DFT results

## orthorhombic YPd3Au4 (Immm, #71)
r²SCAN results
volume: 17 Å³ per atom

## orthorhombic TaWS4 (Pmma, #51)
r²SCAN+rVV10 results
volume: 19 Å³ per atom

## monoclinic Ba2Nb2O7 (C2/m, #12)
GGA-PBEsol results
volume: 20 Å³ per atom

## trigonal GaSF (P3m1, #156)
rVV10 results
volume: 20 Å³ per atom

## orthorhombic Nb11W (Immm, #71)
PET-OMat-S (machine-learned potential) results
volume: 18 Å³ per atom

## monoclinic MgAuBiTe3 (P21/m, #11)
GGA-PBEsol results
volume: 29 Å³ per atom

## orthorhombic Al2ZrO5 (Cmcm, #63)
rigid-ion Morse (force field) results
volume: 11 Å³ per atom

## cubic Ta4CoRu7Al4 (P-43m, #215)
PET-OMat-S (machine-learned potential) results
volume: 15 Å³ per atom

## La2PdN2 (I4/mmm)
GGA-PBEsol results
volume: 17 Å³ per atom

## tetragonal CdF2 (P42/mnm, #136)
r²SCAN+SOC results
volume: 15 Å³ per atom
experiment: CdF2 (Fm-3m): volume 13.03 Å³/atom (diffraction)

## triclinic Y2Mg3Ge2 (P-1, #2)
GGA-PBEsol results
volume: 22 Å³ per atom

## trigonal SrAg2S2 (P-3m1, #164)
r²SCAN results
volume: 22 Å³ per atom

## tetragonal In3Te (P4/mmm, #123)
SevenNet-l3i5 (machine-learned potential) results
volume: 29 Å³ per atom

## orthorhombic Pd2Ni3PtSi4 (Amm2, #38)
PET-OMat-S (machine-learned potential) results
volume: 13 Å³ per atom

## tetragonal Pd4Pt4Si3Ge (I4mm, #107)
r²SCAN results
volume: 15 Å³ per atom

## trigonal Na2TiF6 (P-31m, #162)
HSE06 results
volume: 13 Å³ per atom
experiment: Na2TiF6 (P-3m1): volume 13.93 Å³/atom (diffraction)

## rhombohedral ZnCdGe2O6 (R3, #146)
r²SCAN results
volume: 10 Å³ per atom

## CoPt3CuNi3 (C2)
EAM (force field) results
volume: 12 Å³ per atom

## orthorhombic Ti2Au2AlIn (Amm2, #38)
SG4 results
volume: 17 Å³ per atom

## orthorhombic BaSrCa2Cu2N2 (Amm2, #38)
r²SCAN+D3(BJ)-ATM results
volume: 22 Å³ per atom

## tetragonal W4Pt4Ag3Au (I4mm, #107)
EAM (force field) results
volume: 16 Å³ per atom

## monoclinic Hg6Zn3Cd3Se4Te8 (C2, #5)
r²SCAN results
volume: 31 Å³ per atom

## tetragonal Rb3Mn2Br7 (I4/mmm, #139)
GGA-PBEsol results
remark: not the ground state
volume: 32 Å³ per atom

## tetragonal K5AuI4 (I4/mmm, #139)
SevenNet-l3i5+D3(BJ) (machine-learned potential) results
volume: 42 Å³ per atom

## tetragonal Ca6Sc2Cu3Au5 (I4mm, #107)
GGA-PBEsol results
volume: 21 Å³ per atom

## hexagonal YNiSn (P-62m, #189)
r²SCAN results
volume: 20 Å³ per atom
experiment: YNiSn (Pnma): volume 20.30 Å³/atom (diffraction)

## monoclinic Sc6Zn6Sn2Si (C2/m, #12)
LDA results
volume: 17 Å³ per atom

## monoclinic CaMnF6 (C2/m, #12)
r²SCAN+rVV10 results
remark: doubtful: it relaxed to a cell whose proportions differ from the given one's by over 8%
volume: 14 Å³ per atom

## tetragonal ZrInSn2 (P4/mmm, #123)
GGA-PBEsol results
volume: 23 Å³ per atom

## tetragonal Mg4SeSTe2 (I-4, #82)
LDA results
volume: 27 Å³ per atom

## orthorhombic BaCdO2 (Pnma, #62)
GGA-PBEsol results
volume: 17 Å³ per atom
experiment: volume 16.86 Å³/atom (diffraction)

## cubic CaSn3Se4 (Pm-3m, #221)
HSE06 results
volume: 27 Å³ per atom